First-principles data

Crystal, Symmetry, Case, Method, Remark, Result, measured
1T-HfS2, P-3m1, "Ni substituting for Hf, 1 in 9", DD-r2SCANH, -, calculated largest spacing between adjacent energy levels near the Fermi level 1.279 eV; calculated E_gap (HOMO-LUMO) 1.279 eV, "undoped HfS2 (1T octahedral layered, P-3m1): band gap = 1.96 eV"
AlIn₅As₆, "P31m, no. 157", "neutral In vacancy (V_In) (site 1 of 2), 36-atom cell", DFT-HSE06, "doubtful: the run may have ended in a false, metastable or unconverged electronic or spin state", calculated largest spacing between adjacent energy levels near the Fermi level 0.411 eV; cell spin magnetic moment 1 Bohr magnetons; largest local magnetic moment (spin contribution) 0.239 Bohr magnetons, -
chalcopyrite cadmium germanium diarsenide, "I4̄2d, no. 122", "vanadium replacing Ge, 1 in 8", DFT-HSE06, -, calculated largest spacing between adjacent energy levels near the Fermi level 0.580 eV; calculated E_gap (HOMO-LUMO) 0.580 eV; cell spin magnetic moment 1 Bohr magnetons; largest local magnetic moment (spin contribution) 1.366 Bohr magnetons, undoped CdGeAs2 (I-42d): band gap = 0.53 eV
Co₃C₂Se₂O₁₀, "C2/m, no. 12", "Ni replacing Co (Ni_Co) (site 1 of 2), 1 in 6", DFT-HSE06, -, calculated largest spacing between adjacent energy levels near the Fermi level 3.787 eV; calculated E_gap (HOMO-LUMO) 3.787 eV; cell spin magnetic moment 17 Bohr magnetons; largest local magnetic moment (spin contribution) 2.723 Bohr magnetons, -